Compound & Symmetry & Method & Result & experiment \\
\hline
In3Li3Ni2O8 & No. 22 & r²SCAN+U & formation energy -1.80 eV per atom & - \\
As3Ba3Sb2Zr & No. 193 & DFT-r2SCAN & theoretical band gap 0.00 eV & - \\
B2ReTa2 & No. 127 & DFT-r2SCAN & formation energy -0.77 eV per atom & - \\
CrF2 & No. 136 & r²SCAN+U & formation energy -2.65 eV per atom & CrF2 (P21/c): formation enthalpy = -762 kJ/mol (298 K) \\
Si7Sn & No. 121 & DFT-PBE & shear modulus 54 GPa; Young's modulus 133 GPa & - \\
B6Mg5O14 & No. 15 & PBE0 & theoretical least direct gap 7.97 eV; density 2.82 g/cm³; energy above competing phases 26 meV/atom & - \\
Fr2TlLuCl6 & Fm-3m & HSEsol & formation energy -2.07 eV per atom & - \\
Na6P4Pb3S16 & No. 160 & DFT-r2SCAN & density 3.41 g/cm³; energy above competing phases -15 meV/atom; cohesive energy 3.45 eV/atom & Na6P4Pb3S16 (β, cubic): density = 3.584 g/cm³ (173 K, calculated from X-ray cell) \\
AsTa & No. 109 & r²SCAN+rVV10 & net magnetic moment 0.00 μB per atom & - \\
B2CoF2O3 & No. 8 & r²SCAN+rVV10 & net magnetic moment 0.00 μB per atom & - \\
CsCr2F6 & Imma & r²SCAN+U & theoretical least direct gap 0.12 eV & - \\
Dy2InIr2 & No. 127 & DFT-PBE & volume 21.7 Å³ per atom & - \\
Ba6Cr5SiO16 & R32 & r²SCAN+U & volume 14.5 Å³ per atom & - \\
KNiO4P & No. 33 & r²SCAN+U & volume 14.0 Å³ per atom & volume = 14.12 Å³/atom (diffraction) \\
AsMn2NaO6 & No. 146 & DFT-r2SCAN & theoretical least direct gap 1.17 eV & - \\
Sr5PdSn4 & P-1 & DFT-r2SCAN & net magnetic moment 0.00 μB per atom & - \\